DFT results

Formula & Symmetry & Case & Functional & Remark & Result & measured \\
\hline
NbVB8 & C2/m, no. 12 & pressure: 6 GPa & revTPSS & - & electronic density of states near the Fermi level (within about 0.2 eV) 0.300 states/eV per atom & - \\
infinite-layer SrCuO2 & P4/mmm & +3.6% uniaxial strain along [110] & r2SCAN & - & average transverse strain -0.779 % & - \\
Li2TlPO4 & I-42m & - & PBEsol & doubtful & hole effective mass mh* harmonically averaged over directions 0.888 m₀ & - \\
rock-salt ZrN & Fm-3m & +1.5% uniaxial strain along [111] & HSE06 & - & theoretical band gap 0.00 eV & unstrained ZrN (NaCl type, Fm-3m): band gap 0 eV (a metal, no gap) \\
AgCaYF6 & P3, no. 143 & - & HSE06 & without LO-TO splitting & highest Γ-point phonon frequency 410 cm⁻¹ & - \\
Cd4SSe2Te & Amm2, no. 38 & - & PBEsol & - & bulk modulus B0 50 GPa & - \\
NaCuC2 & P4/mmm, no. 123 & uniaxially strained by +1% along [100] & PBEsol & doubtful & low-frequency dielectric constant 7.0 & - \\
galena (PbS) & - & - & PBEsol & - & volume per atom 25.7 Å³ per atom & volume 26.15 Å³/atom (diffraction) \\
ferroelectric orthorhombic HfO2 & - & uniaxially strained by -3% along [010] & DD-RSH-CAM & - & theoretical band gap 7.05 eV & HfO2 (phase not stated): band gap 6.0 eV (gate oxide) \\
LiSbSe2 & R-3m, no. 166 & - & r2SCAN & - & hole effective mass mh* harmonically averaged over directions 0.733 m₀ & - \\
Li4Ba2Ca2Sb3As & Cm, no. 8 & - & MACE-MPA-0 (machine-learned potential) & - & transverse acoustic velocity vT in polycrystalline form 2.458 km s⁻¹; θD from the mean sound velocity 270.1 K & - \\
LaAuAl & P-62m, no. 189 & at the lattice parameters of LaNiAl & vdW-DF-cx & doubtful & electronic density of states near the Fermi level (within about 0.2 eV) 0.379 states/eV per atom & - \\
BaCa2Bi2 & P-3m1, no. 164 & - & PBEsol & doubtful & low-frequency dielectric constant 15.5 & - \\
NiCrF6 & R-3, no. 148 & at the lattice parameters of NiMoF6 & PBEsol & without LO-TO splitting & highest Γ-point phonon frequency 535 cm⁻¹ & - \\
YTiNbIr2 & I-4m2, no. 119 & - & PET-OMat-S (machine-learned potential) & - & bulk modulus B0 152 GPa & - \\
LiCuGa2Se2S2 & C2, no. 5 & biaxially strained by +1.2% in the (010) plane & PET-OMat-S+D3(BJ) (machine-learned potential) & - & E_strain 1.143 meV/atom; average in-plane stress (tensile positive) 0.762 GPa & - \\
4H hexagonal Ag & - & +2% equibiaxial strain in (0001), other strain components zero & HSE06 & - & electronic density of states near the Fermi level (within about 0.2 eV) 0.247 states/eV per atom; average electron speed at the Fermi level 14.72 10⁵ m/s; average in-plane stress (tensile positive) 3.729 GPa & - \\
Ca3Zn & Pm-3m, no. 221 & - & r2SCAN & - & electronic density of states near the Fermi level (within about 0.2 eV) 1.110 states/eV per atom & - \\
Cd4SnTe5 & I4/mmm, no. 139 & - & MACE-MPA-0 (machine-learned potential) & - & volume per atom 29.6 Å³ per atom & - \\
Zr2InAl & P4/mmm & - & SG4 & - & E_f -0.44 eV per atom & - \\
Ga2GeSe & I-42d & - & HSE06 & - & unit-cell edge length a 5.750 Å; c 11.63 Å; ρ 5.029 g/cc; mean nearest-neighbour (NN) spacing 2.467 Å; d_min(Se–first shell) 2.569 Å; maximum first-shell Se–neighbour separation r_max 2.569 Å & - \\
SbGa3Se4S2 & Cm, no. 8 & - & r2SCAN & - & hole effective mass mh* harmonically averaged over directions 0.917 m₀; maximum phonon frequency at Γ (simulation cell) 341.3 cm⁻¹ & - \\
Ge3SeTe2 & C2/c, no. 15 & - & PBEsol & without LO-TO splitting & highest Γ-point phonon frequency 171 cm⁻¹ & - \\
NbAuLi & Cmme, no. 67 & pressure: 12 GPa & SG4 & - & volume per atom 14.2 Å³ per atom & - \\